DFT results

| Compound | Symmetry | System | measured | Functional | Remark | Result |
|---|---|---|---|---|---|---|
| TiNbWN3 | P3m1 | neutral Nb antisite on the Ti site (NbTi), 24-atom cell, from the pure elements | - | GAM | - | defect formation energy 0.9 eV |
| LaThPt4Si4 | C2/m | - | - | DFT-r2SCAN | - | lattice constant a 6.043 Å; lattice constant b 9.917 Å; lattice constant c 6.053 Å |
| MgSn3Zn2O6 | Cm | - | - | HSEsol | - | computed widest gap near the Fermi level 2.754 eV; computed gap between filled and empty levels 2.754 eV |
| EuCoGe3 (100) | I4mm | 4.2 Å film | - | DFT-PBEsol | doubtful | net moment 1.5 μB/atom |
| Hf2SiGeO8 | I-4m2 | - | - | DFT-PBEsol | - | highest zone-centre vibration of the computed cell 978.2 cm⁻¹; energy of mixing from HfSiO4 and HfGeO4 in the I41/amd structure 6.352 meV/atom |
| Hf2Nb2CN2 (010) | Imm2 | 11.2 Å film | - | r²SCAN+SOC | doubtful: it includes the strain energy of another functional's geometry | surface energy 1.7 J/m2 |
| Ca3MgN | Pm-3m | O substituting for N, 1 in 7 | - | HISS | - | density of states within about 0.4 eV of the Fermi level 0.447 states/eV per atom |
| Hf3Sb | P1 | - | - | DFT-r2SCAN | - | lattice constant a 5.664 Å; lattice constant b 8.412 Å; lattice constant c 8.413 Å |
| cristobalite-type GeO2 (001) | P4_12_12 | 9.0 Å film | - | DFT-r2SCAN | - | electron affinity 5.6 eV |
| RuCu8Al3 | P3m1 | neutral vacancy on the Cu sublattice (VCu) (site 6 of 8), 36-atom cell, from the pure elements | - | r²SCAN+SOC | doubtful: it includes the strain energy of another functional's geometry | defect formation energy 0.5 eV |
| Y2Pd2Au | P4/mbm | (100) surface, 11.1 Å film | - | DFT-r2SCAN | - | work function 3.2 eV |
| MgCoCrS4 | Imma | neutral Cr antisite on the Co site (CrCo), 28-atom cell | - | MVS | - | computed widest gap near the Fermi level 0.708 eV; computed gap between filled and empty levels 0.708 eV |
| Ba2BiNbO6 | R3 | neutral vacancy on the Ba sublattice (VBa) (site 1 of 2), 30-atom cell | - | optB88-vdW | doubtful | net spin moment of the cell 0.317 μB; largest spin moment on one atom 0.043 μB |
| MgCd4SeTe4 | Cm | - | - | DFT-PBEsol | - | energy of formation -0.5 eV/atom |
| Al4CO4 | Cmc2_1 | Se-for-C substitution (SeC), 1 in 6 | - | DFT-PBEsol | - | computed widest gap near the Fermi level 2.477 eV; computed gap between filled and empty levels 1.067 eV |
| chalcopyrite LiAlTe2 | - | - | a = 6.351, c = 11.691 Å | DFT-r2SCAN | - | lattice constant a 6.389 Å; lattice constant c 11.83 Å |